[r2SCAN+rVV10] monoclinic gallium(III) sulfide (Cc): density = 3.65 g/cm³, energy above competing phases = -35 meV/atom [lab value: density 3.65 g/cm³ (298 K)]
[r2SCAN+U] TiSiF₆ (R3̄): largest atomic moment = 1.45 μB, magnetisation = 0.24 T, lead of parallel spins over the best other order = 0.0 meV per magnetic atom
[DFT-r2SCAN] Al₂Si₄O₉F₄ (C2): formation energy = -3.26 eV/atom
[DFT-PBE] Ti₃SnV₂S₄ (P6̄m2): formation energy = -1.04 eV/atom
[r2SCAN+U] VO2Cl (Ima2): shear modulus = 25 GPa, Young's modulus = 66 GPa
[DFT-PBE] SrMgSn (Pnma): shear modulus = 26 GPa, Young's modulus = 64 GPa
[DFT-HSE06] Sr₂ZnTeO₆ (P2₁/c): calculated least direct gap = 3.50 eV [lab value: Sr2ZnTeO6 (C2/m): band gap 4.14 eV (powder, 298 K, diffuse reflectance)]
[DFT-HSE06] manganese sulfide (Pbcm): calculated band gap = 2.78 eV
[r2SCAN+rVV10] CsCdAuS₂ (Cccm): density = 6.07 g/cm³, energy above competing phases = -25 meV/atom, cohesive energy = 3.29 eV/atom
[DFT-HSE06] TlInO2F2 (F222): calculated band gap = 1.77 eV
[r2SCAN+rVV10] KGaSn₂S₆ (P1): calculated band gap = 2.34 eV
[r2SCANh] strontium yttrium tantalate (I4/m): calculated least direct gap = 5.35 eV, density = 6.40 g/cm³, energy above competing phases = 15 meV/atom [lab value: Sr2YTaO6 (P21/c): optical gap 4.7 eV (at room temperature, from the onset of optical absorption)]
[r2SCAN+U] monoclinic bismuth manganite (C2/c): volume = 12.3 Å³/atom
[r2SCAN+U] Ba2UHfO6 (C2/m): formation energy = -3.58 eV/atom
[r2SCAN+rVV10] TaCI (C2/m): formation energy = -0.20 eV/atom
[r2SCAN+rVV10] PdRhSe₂Br₂ (C2/m): volume = 23.3 Å³/atom
[DFT-r2SCAN] Sc₃SiC₄ (Immm): formation energy = -0.47 eV/atom
[DFT-r2SCAN] TiNb (P2₁/m): formation energy = 0.02 eV/atom
[the learned potential PET-OMATPES, at its own relaxed structure and not DFT's] LiScCo4 (F-43m): volume in a learned potential, at its own relaxed structure = 13.06 Å³ per atom, formation energy in a learned potential, at its own relaxed structures = -0.101 eV per atom, energy above rivals in a learned potential, at its own relaxed structures = 40 meV per atom
[r2SCANh] silver hexathiohypodiphosphate (P3̄1m): magnetic moment = 0.00 μB/atom
[DFT-HSE06] SrMgBiF (P4/nmm): formation energy = -1.96 eV/atom
[r2SCAN+rVV10] NaNi₃O₆ (C2/m), species: O2: energy to give off O2 = 0.86 eV per molecule, mass that the first step gives off as O2 = 2.7 %
[DFT-r2SCAN] VRu3IrBe3 (R-3m): density = 10.38 g/cm³, cohesive energy = 5.61 eV/atom, states at Fermi level = 0.65 per eV per atom
[DFT-r2SCAN] EuIrIn₄ (Cmcm): largest atomic moment = 6.83 μB, magnetisation = 0.00 T, size of the spin polarisation at Fermi level = 0.0 %, lead of parallel spins over the best other order = -11 meV per magnetic atom
[DFT-r2SCAN] PbFCl-type yttrium oxychloride: density = 4.59 g/cm³, energy above competing phases = 19 meV/atom, cohesive energy = 6.16 eV/atom
[DFT-r2SCAN] BaIrBiF (P4/nmm): shear modulus = 30.3 GPa, Young's modulus = 78.7 GPa
[r2SCAN+rVV10] alpha-zinc metaphosphate: density = 3.68 g/cm³, energy above competing phases = -42 meV/atom, cohesive energy = 5.14 eV/atom [lab value: ZnP2O6 (amorphous): density 2.88 g/cm³ (melt-quenched glass)]
[DFT-r2SCAN] Ba₂Ir₂Cd (Immm): volume = 26.4 Å³/atom
[r2SCAN+rVV10] NaSnTeI (P4/mmm): volume = 32.4 Å³/atom
[r2SCAN+rVV10] P4S3 (R3m): formation energy = -0.15 eV/atom [lab value: P4S3 (Pnma): formation enthalpy -224.6 kJ/mol (298 K)]
[r2SCAN+rVV10] ordered ReTe₁.₅S₀.₅ (P1̄): density = 8.99 g/cm³, cohesive energy = 4.60 eV/atom
[DFT-r2SCAN] Na4CaO3 (P-1): volume = 15.4 Å³/atom